compound; space group; system; theory; remark; volume [Å³ per atom]; experiment
tetragonal Sr6PbSnO2; P4/mmm; uniaxially strained by +1% along [100]; MACE-MPA-0+D3(BJ) (machine-learned potential); -; 27; -
MnP-type NiSi; Pnma; +1.2% uniaxial strain along [001]; GFN1-xTB (tight binding); doubtful: it relaxed to a cell whose proportions differ from the given one's by over 8%; 14; unstrained NiSi (Pnma): volume 12.15 Å³/atom (diffraction)
trigonal Sc3C2I; P-3m1; -; DFT (r2SCAN); -; 17; -
tetragonal WO3; P4/nmm; -; AM05; -; 14; volume 13.83 Å³/atom (diffraction)
monoclinic ZrGeSi4N8; Pm; (001) plane strained biaxially by -3.6%; MACE-MPA-0 (machine-learned potential); -; 11; -
cubic ordered Sn0.5Ge0.5; F-43m; -; MACE-MPA-0 (machine-learned potential); -; 28; -
Au7In3Sn2Bi3; P3m1; -; DFT-PBE; -; 25; -
monoclinic InGa5P3As3; Cm; (001) plane strained biaxially by -0.75%; DFT-PBEsol; -; 22; -
EuPbTi2O6; I-42m; -; DFT (LDA); -; 11; -
rhombohedral ZnSnO3; R32; R3 symmetry before relaxation; rigid-ion Morse (force field); -; 11; -
Ag3Cu3Sn2; Pm; -; MACE-MPA-0 (machine-learned potential); -; 17; -
rhombohedral ordered Sn0.5Ge0.5S0.25Se0.75; R-3m; (0001) plane strained biaxially by +0.8%; PET-MAD-S 1.6 (machine-learned potential); -; 24; -